Computed values

tetragonal Rb$_2$AmO$_4$ (space group I4/mmm, #139)
functional: r²SCAN
sizes of spin moments (with spin-orbit coupling, Am): 2.70 μB

monoclinic (NH$_4$)$_2$Co(SO$_4$)$_2$·6H$_2$O (space group P2$_1$/c, #14)
functional: r2SCAN+U+rVV10 shifted to the HSE06 gap
refractive index at long wavelengths: 1.53
electronic permittivity: 2.33
refractive index at 589 nm: 1.53
birefringence at long wavelengths: 0.017
birefringence at 589 nm: 0.017
Abbe number: 79
experimental value: refractive index = 1.49 (monoclinic, at 589 nm, least principal value), size of the birefringence = 0.013 (monoclinic Tutton's salt, single crystal, at 589 nm)

orthorhombic Sr$_2$IrC (space group Immm, #71)
functional: r2SCAN+rVV10
absorption of a small sphere in water (400 to 700 nm): 36 μm²/μm³
absorption of a small sphere in water (700 to 1350 nm): 8.9 μm²/μm³

hexagonal HoTc$_2$ (space group P6$_3$/mmc, #194)
functional: r²SCAN
bulk modulus: 180 GPa

monoclinic Cr$_2$Ni$_5$Rh$_2$ (space group C2/m, #12)
functional: r²SCAN
elastic constant (C44): 139 GPa
elastic constant (C55): 141 GPa
elastic constant (C66): 140 GPa
elastic constant (C15): 7.1 GPa
elastic constant (C25): -4.9 GPa
elastic constant (C35): 6.2 GPa

monoclinic BaSr$_4$O$_5$ (space group C2/m, #12)
functional: r²SCAN
volume: 18.0 Å³/atom

BaNi5Ga3 (space group Cmcm)
functional: r²SCAN
plasma frequency: 2.79 eV
rms Fermi velocity: 3.25 ×10⁵ m/s
resistivity times mean free path: 22.2 ×10⁻¹⁶ Ω m²
lowest plasma frequency: 2.29 eV
highest plasma frequency: 3.30 eV
resistivity times mean free path along best axis: 15.6 ×10⁻¹⁶ Ω m²

tetragonal Li$_4$AgGaAl$_2$ (space group P$\bar{4}$m2, #115)
functional: r²SCAN
mean Bader charge (Li): 0.84 e
mean Bader charge (Ag): -1.93 e
mean Bader charge (Ga): -1.92 e
mean Bader charge (Al): 0.24 e

monoclinic KLiWF$_6$ (space group C2/c, #15)
functional: r2SCAN+U
quadrupole coupling size (Li): 0.067 MHz
highest NQR line (Li): 0.035 MHz
field gradient Vzz (W): -27.0 ×10²¹ V/m²
field gradient's asymmetry (W): 0.43

hexagonal CeNiAl (space group P$\bar{6}$2m, #189)
functional: r²SCAN
calculated band gap: 0.00 eV

monoclinic KTaSiO$_5$ (space group C2/c, #15)
functional: r2SCAN shifted to the HSE06 gap
refractive index at long wavelengths: 1.85
electronic permittivity: 3.43
refractive index at 589 nm: 1.89
birefringence at long wavelengths: 0.109
birefringence at 589 nm: 0.120
Abbe number: 34

orthorhombic Ca$_2$CuSb$_2$ (space group Cmc2$_1$, #36)
functional: r2SCAN+rVV10
plasma frequency: 2.53 eV
rms Fermi velocity: 3.52 ×10⁵ m/s
resistivity times mean free path: 28.8 ×10⁻¹⁶ Ω m²
lowest plasma frequency: 1.94 eV
highest plasma frequency: 3.17 eV
resistivity times mean free path along best axis: 19.7 ×10⁻¹⁶ Ω m²

monoclinic Tl$_3$MnAl$_2$Te$_6$ (space group C2/m, #12)
functional: r2SCAN+rVV10
states at the Fermi level: 0.30 per eV per atom

orthorhombic KCoZrS$_3$ (space group Cmcm, #63)
functional: r2SCAN shifted to the HSE06 gap
refractive index at long wavelengths: 2.90
electronic permittivity: 8.43
refractive index at 589 nm: 2.95
birefringence at long wavelengths: 0.904
birefringence at 589 nm: 0.779
onset of direct absorption at 1 per μm: 1.36 eV

rhombohedral Ca$_3$BN$_2$I$_3$ (space group R32, #155)
functional: r2SCAN+rVV10
bulk modulus: 26 GPa

monoclinic K$_2$Pt(CN)$_4$Cl$_2$ (space group P2$_1$/c, #14)
functional: r2SCAN shifted to the HSE06 gap
refractive index at long wavelengths: 1.72
electronic permittivity: 2.97
refractive index at 589 nm: 1.76
birefringence at long wavelengths: 0.066
birefringence at 589 nm: 0.090
Abbe number: 29

NaScGe2Cl8 (space group P-1)
functional: r2SCAN+rVV10 shifted to the HSE06 gap
onset of direct absorption at 1 per μm: 4.05 eV
calculated onset above band gap: 0.06 eV
onset of direct absorption at 10 per μm: 4.28 eV
direct absorption at 589 nm: 0.00 per μm
efficiency of an ideal solar cell 0.5 μm thick by direct absorption: 0.0 %

trigonal LiSrScCl$_6$ (space group P$\bar{3}$1c, #163)
functional: r2SCAN+rVV10
mean Bader basin volume (Li): 3.6 Å³
mean Bader basin volume (Sr): 19.1 Å³
mean Bader basin volume (Sc): 9.6 Å³
mean Bader basin volume (Cl): 32.2 Å³

tetragonal Ca$_2$Au$_4$Zn$_3$In (space group P$\bar{4}$m2, #115)
functional: r²SCAN
reflectance (450 nm): 71 %
reflectance (550 nm): 76 %
reflectance (633 nm): 80 %
reflectance (650 nm): 79 %

Cs2CaPuBr6 (space group Fm-3m)
functional: r2SCAN+U
net magnetic moment: 0.60 μB/atom

orthorhombic La$_3$Zn$_{11}$ (space group Immm, #71)
functional: r²SCAN
mean Bader basin volume (La): 22.5 Å³
mean Bader basin volume (Zn): 18.4 Å³

orthorhombic CsZnRuF$_6$ (space group Imma, #74)
functional: r²SCAN
field gradient Vzz (Cs): -0.43 ×10²¹ V/m²
field gradient's asymmetry (Cs): 0.48
quadrupole coupling size (Cs): 0.036 MHz
highest NQR line (Cs): 0.007 MHz
field gradient Vzz (Zn): -4.17 ×10²¹ V/m²
field gradient's asymmetry (Zn): 0.14

cubic RbEu$_3$F$_{10}$ (space group Fm$\bar{3}$m, #225)
functional: r²SCAN
volume: 14.9 Å³/atom
experimental value: volume = 14.83 Å³/atom (diffraction)

orthorhombic LaPt$_2$Ga$_5$ (space group Immm, #71)
functional: r²SCAN
electrons per atom (filled shells, Ga 4s): 1.1
band centre from the Fermi level (filled shells, Ga 4s): -6.94 eV
electrons per atom (filled shells, Ga 4p): 2.1
band centre from the Fermi level (filled shells, Ga 4p): -4.05 eV